Calculated properties

formula	symmetry	case	functional	remark	enthalpy of formation [eV/atom]	observed
Ta3Nb3Sn2	Pmm2	-	PBEsol	-	-0.15	-
AlCrMo	I4mm	-	SevenNet-l3i5 (machine-learned potential)	-	-0.12	-
TiHfZr₂O₈	Immm	-	AM05	doubtful: it includes the strain energy of another functional's geometry	-3.34	-
corundum-type Ga₂O₃	-	-	PBE+D3(BJ)	doubtful: it includes the strain energy of another functional's geometry	-1.89	Ga2O3 (C2/m): formation enthalpy -1100 kJ/mol (298 K)
InTlPt₁₀AsP	Pmm2	-	PET-OMat-S (machine-learned potential)	-	-0.29	-
Ge₂TeSe	-	atomically thin sheet	r²SCAN	doubtful: it includes the strain energy of another functional's geometry	-0.03	-
NbVSe₄	P2/m	-	vdW-DF-cx	doubtful: it includes the strain energy of another functional's geometry	-0.79	-
HgAs₂O₆	P3̄1m	-	PBE	-	-0.97	-
RuNbBa₂O₆	Fm3̄m	-	PW91	-	-2.54	-
VCuLi₂S₄	P4̄2m	-	PET-OMAD-S (machine-learned potential)	-	-0.95	-
ZnMg₃Cl₈	P1	-	LAK	doubtful: it includes the strain energy of another functional's geometry	-1.97	-
TaNbCN	Pmm2	-	PET-MAD-S 1.6 (machine-learned potential)	-	-0.92	-
Si₃GeSn₂	P3m1	-	r²SCAN	-	0.20	-
Sn₂MgGeO₄	-	atomically thin sheet	r²SCAN	-	-1.54	-
BiSnSbTe₄	R3m	-	PET-MAD-S 1.6 (machine-learned potential)	doubtful: it includes the strain energy of another functional's geometry	-0.23	-
SnCa₆GeO₂	Fm3̄m	-	PBEsol	-	-1.67	-
In₂Pt₁₀AsP	Pmmm	-	PET-OMat-S (machine-learned potential)	-	-0.39	-
Ta2NbB2	P4/mbm	-	LDA	doubtful: it includes the strain energy of another functional's geometry	-0.68	-
3C-SiC	-	-	PBE	doubtful: it includes the strain energy of another functional's geometry	-0.27	formation enthalpy -65.3 kJ/mol, or -0.338 eV/atom (β, cubic, 298 K)
HfSSe	P3m1	atomically thin sheet, 1 layer	vdW-DF-cx	doubtful: it includes the strain energy of another functional's geometry	-1.52	-
SnGeS₂	Cm	-	PBEsol	-	-0.35	-
NaSb	P2₁/c	-	PET-MAD-S 1.6+D3(BJ) (machine-learned potential)	-	-0.45	formation enthalpy -66.2 kJ/mol (at 298 K)
Ca3CdC4O12	P-1	-	r²SCAN	-	-2.21	-
Nb₄Ta₂AsP₅	Imm2	-	TPSS	doubtful: it includes the strain energy of another functional's geometry	-0.94	-